{"formula": "luzonite-type InGa₃N₄", "xc": "PET-OMat-S (machine-learned potential)", "remark": "without LO-TO splitting", "highest zone-center phonon [cm-1]": 630}
{"formula": "TiMoCu₂", "sg": "P4mm", "xc": "EAM (force field)", "remark": "doubtful: it relaxed to a cell whose proportions differ from the given one's by over 8%; without LO-TO splitting", "highest zone-center phonon [cm-1]": 245}
{"formula": "ScCu2InO4", "sg": "P-3m1", "case": "+2% biaxial strain in the (0001) plane, other dimensions held", "xc": "DFT-PBEsol", "remark": "without LO-TO splitting", "highest zone-center phonon [cm-1]": 702}
{"formula": "zirconium mononitride (ZrN)", "sg": "P6₃/mmc", "case": "-1% equibiaxial strain in (0001)", "xc": "CHGNet 0.3.0 (machine-learned potential)", "remark": "without LO-TO splitting", "highest zone-center phonon [cm-1]": 471}
{"formula": "NiAs-type manganese(II) selenide", "xc": "PBE+U", "remark": "without LO-TO splitting", "highest zone-center phonon [cm-1]": 219}
{"formula": "Na6CTe", "sg": "P-6m2", "xc": "PET-OMat-S (machine-learned potential)", "remark": "without LO-TO splitting", "highest zone-center phonon [cm-1]": 330}
{"formula": "InSn", "sg": "Cmme", "xc": "rev-vdW-DF2", "remark": "without LO-TO splitting", "highest zone-center phonon [cm-1]": 84}
{"formula": "InGaSb₂", "sg": "P3m1", "xc": "PET-OMat-S (machine-learned potential)", "remark": "without LO-TO splitting", "highest zone-center phonon [cm-1]": 189}
{"formula": "silicon dioxide (SiO₂)", "sg": "P6₄22", "case": "+4.5% equibiaxial strain in (0001)", "xc": "rigid-ion Morse (force field)", "remark": "without LO-TO splitting", "highest zone-center phonon [cm-1]": 1021, "measured": "unstrained SiO2 (rutile (stishovite), P42/mnm): highest zone-centre phonon 967 cm⁻¹ (Raman scattering)"}
{"formula": "B₂PN", "case": "2D form, biaxial in-plane strain ε = +1.5%", "xc": "AM05", "remark": "without LO-TO splitting", "highest zone-center phonon [cm-1]": 1203}
{"formula": "LaSc", "sg": "P4/mmm", "xc": "optB88-vdW", "remark": "without LO-TO splitting", "highest zone-center phonon [cm-1]": 149}
{"formula": "HfTi₃C₃N", "sg": "R3m", "xc": "PET-OMat-S (machine-learned potential)", "remark": "without LO-TO splitting", "highest zone-center phonon [cm-1]": 691}
{"formula": "Al₃PAs₂", "sg": "P3m1", "case": "+1.2% equibiaxial strain in (0001)", "xc": "DFT-PBEsol", "remark": "without LO-TO splitting", "highest zone-center phonon [cm-1]": 422}
{"formula": "In₂AlNSb₂", "sg": "I4̄m2", "xc": "PET-MAD-S 1.6 (machine-learned potential)", "remark": "without LO-TO splitting", "highest zone-center phonon [cm-1]": 380}
{"formula": "CdZn₃Se₄", "sg": "Amm2", "xc": "PBE+D4", "remark": "without LO-TO splitting", "highest zone-center phonon [cm-1]": 239}
{"formula": "Ba₂ZrTiO₆", "sg": "Fm3̄m", "xc": "DFT-PBEsol", "remark": "without LO-TO splitting", "highest zone-center phonon [cm-1]": 780}